First-principles data

Task: estimate the DFT (PBEsol) result for trigonal Ge<sub>2</sub>O (P-3m1, trigonal).
Answer: atomic volume 14.1 Å³ per atom

When Sc (P63/mmc) is measured, the volume is 25.00 Å³/atom (diffraction).
Q: What does DFT-LDA give for hcp Sc (P63/mmc)?
A: The atomic volume is 22.5 Å³ per atom.